Calculated properties

Crystal, Space group, Case, Method, Remark, Result, experiment
ordered Mo0.5W0.5O3, No. 99, under biaxial strain of +1.2% in the (110) plane, PBEsol, -, lattice constant a 5.330 Å; lattice constant c 4.011 Å; density 5.476 g/cm³; shortest distance from Mo to its first shell of neighbours 1.715 Å; strain normal to the (110) plane -0.195 %, -
HfRu2IrO8, Pmmm, +3% biaxial strain in the (100) plane, r2SCAN, -, density of states within about 0.4 eV of the Fermi level 0.587 states/eV per atom, -
InO3Sc, No. 148, -, PBEsol, -, theoretical smallest direct gap 3.385 eV, -
CoO4Ti2, No. 227, -, PBEsol, -, magnetic moment 0.2 μB/atom, -
CN4Nb3Ta2, No. 8, -, PBEsol, -, volume 11 Å³/atom, -
Co2RuNi, Cmmm, -, MACE-MPA-0 (machine-learned potential), -, volume 12 Å³/atom, -
WCS, C2/m, -, r2SCAN, -, density of states within about 0.2 eV of the Fermi level 0.380 states/eV per atom, -
MnP-type chromium(III) phosphide, No. 62, -, PBE, -, volume 12 Å³/atom, volume = 12.47 Å³/atom (diffraction)
Ba3O9Ti2Zr, No. 38, under biaxial strain of -1% in the (001) plane, PBEsol, -, volume 13 Å³/atom, -
PbSn, No. 166, under biaxial strain of +3% in the (10-10) plane, r2SCAN, doubtful, energy relative to the unstrained cell 2.531 meV/atom, -
C54 TiGe2, Fddd, +1.5% uniaxial strain along [010], PBE, -, density of states within about 0.2 eV of the Fermi level 0.361 states/eV per atom, -
MoReTe4, No. 187, under 3 GPa pressure, PBE, -, largest spin moment on one atom 0.556 μB, -
ScAlO3 (scandium orthoaluminate), No. 148, R3 atomic arrangement with 64% mixed pairs, PBE, -, density 3.866 g/cm³; mean distance to the nearest neighbour 1.928 Å; lattice constant a 5.091 Å; lattice constant c 27.54 Å, "ScAlO3 (perovskite, Pnma): density = 4.28 g/cm³"
Pb2ZrSnO6, Pmm2, +0.75% uniaxial strain along [100], r2SCAN, -, "energy relative to the unstrained cell 0.452 meV/atom; uniaxial stress, positive in tension 1.583 GPa", -
MoO3 (molybdic anhydride), -, "sheet, in-plane uniaxial ε = +0.5%, ⊥ shortest lattice translation", r2SCAN, -, electron affinity 6.6 eV, -
Co3Fe2Pt3, No. 99, under biaxial strain of +2.4% in the (001) plane, PBEsol, -, magnetic moment 1.5 μB/atom, -
trigonal elemental selenium, -, -, PET-MAD-S 1.6+D3(BJ) (machine-learned potential), -, shear modulus (Hill average) 8.03 GPa; Young's modulus (Hill average) 19.89 GPa; elastic constant C11 14.71 GPa; elastic constant C12 4.55 GPa; elastic constant C13 8.78 GPa; elastic constant C33 68.30 GPa, "shear modulus = 6.46 GPa (gray), Young's modulus = 23.4 GPa (hexagonal, isotropic average of single-crystal elastic constants, ultrasonics), C11 = 18.7 GPa (hexagonal, single crystal, 300 K), C12 = 6.6 GPa (at room temperature, on a single crystal), C13 = 26.2 GPa (hexagonal, single crystal, 300 K), C33 = 74.1 GPa (hexagonal, single crystal, 300 K)"
HfMoSe2Te2, -, sheet, PET-OMat-S (machine-learned potential), -, formation energy -0.6 eV/atom, -
ordered Ge1.5Si1.5N4, No. 5, under biaxial strain of -0.8% in the (001) plane, PBEsol, -, "energy relative to the unstrained cell 2.076 meV/atom; mean in-plane stress, positive in tension -3.941 GPa", -
Ag3In4, No. 38, -, PET-MAD-S 1.6 (machine-learned potential), -, formation energy 0.0 eV/atom, -
ZrMn4Al8, I4/mmm, at 6 GPa, r2SCAN, -, volume 13 Å³/atom, -
4H-germanium carbide, -, relaxed from P63mc polymorph 2, r2SCAN, -, theoretical band gap 2.4 eV, -
S4TaW, -, sheet, PW91, -, work function 5.9 eV, -
ordered Ga0.75Al0.25N, No. 6, under biaxial strain of -1% in the (001) plane, PBE, -, electron effective mass 0.21 m_e, -